CsRbBr2F2 (I4mm), (110) face, 11.8 Å thick film / r2SCAN meta-GGA / IP: 6.00 eV
KCoCl3, thin (10-10)-oriented layer, thickness ≈ 12 Å, indices referred to the ordered cell, Na substituted for the outermost K / r2SCAN meta-GGA (remark: doubtful: the run may have ended in a false, metastable or unconverged electronic or spin state) / IP: 5.51 eV
ScInZnSe3 (Cmcm), (110) face, 7.5 Å thick film / HSE06 hybrid DFT / IP: 5.77 eV
beta-strontium carbodiimide, (11-20) face, 7.9 Å thick film / DFT (PBEsol) / IP: 4.14 eV
Ge2Si3 (C2/c), (001) face, hydrogen-terminated film, 12.4 Å thick / HSE06 hybrid DFT / IP: 5.05 eV
Cd3Zn2S2Se3 (R3m), (11-20) face, 8.2 Å thick film / optPBE-vdW / IP: 5.98 eV
BaIn2Te4 (P4/nbm), (101) face, 5.4 Å thick film / r2SCAN meta-GGA / IP: 5.36 eV
SrBeAsH (P3m1), (11-20) surface, 9.9 Å film / r2SCAN+D3(BJ) / IP: 4.19 eV
BeCu2I4 (I-42m), (101) surface, 15.8 Å film / r2SCAN meta-GGA / IP: 5.42 eV
GeSi4 (I41/amd), (001) face, hydrogen-terminated film, 13.7 Å thick / MS-B86bl / IP: 4.91 eV
LiAgC2 (P-6m2), (11-20) face, 3.8 Å thick film / DFT (PBEsol) / IP: 6.40 eV
MgZn2S3 (Cmc21), (100) face, 5.8 Å thick film / PBEsol+U / IP: 6.64 eV
BaZnO2 (barium zinc oxide) (Pnma), (100) face, 9.0 Å thick film / PBEsol+D3(BJ) / IP: 2.54 eV
LiAg3Cl4 (I-42m), (100) surface, 14.5 Å film / HISS+SOC / IP: 8.69 eV
ZrS2 (zirconium(IV) sulfide) (Fd-3m), (001) face, 10.3 Å thick film / HISS / IP: 6.86 eV; vs experiment: ZrS2 (P-3m1): ionisation energy 6.9 eV (single crystal, (001) face, photoemission threshold)
CdC4N2H4Cl2 (C2/m), (100) face, 11.5 Å thick film / r2SCAN+SOC / IP: 6.75 eV
MgZnSi2O6 (C2/c), (001) face, 9.9 Å thick film / r2SCAN+rVV10 / IP: 6.75 eV
Bi4S3Se3 (Pmc21), (010) face, 11.5 Å thick film / r2SCAN meta-GGA / IP: 5.86 eV
LiLa2TaO6 (R-3), (11-20) face, 11.3 Å thick film / mBEEF (remark: doubtful: the cells may differ in a second way, such as a distortion that only some of them made, so their differences needn't come from the stated change) / IP: 6.89 eV
HBiSe2O6, V_O^{0} center (site 5 of 6) in a sheet, calculated in a cell of 30 atoms / r2SCAN+D3(BJ) (remark: doubtful) / IP: 4.99 eV
NaAcPo2 (R-3m), (11-20) face, 12.0 Å thick film / HSE06 hybrid DFT / IP: 4.49 eV
BaAg2SiSe2Te2 (Fmm2), (110) face, 10.9 Å thick film / rMS-RPBEl / IP: 4.91 eV
BaCuPS4 (I-4), (100) surface, 10.1 Å film / HISS / IP: 6.19 eV
PtSSe (C2/m), ultrathin sheet, N = 2 layers / r2SCAN+D3(BJ) / IP: 5.62 eV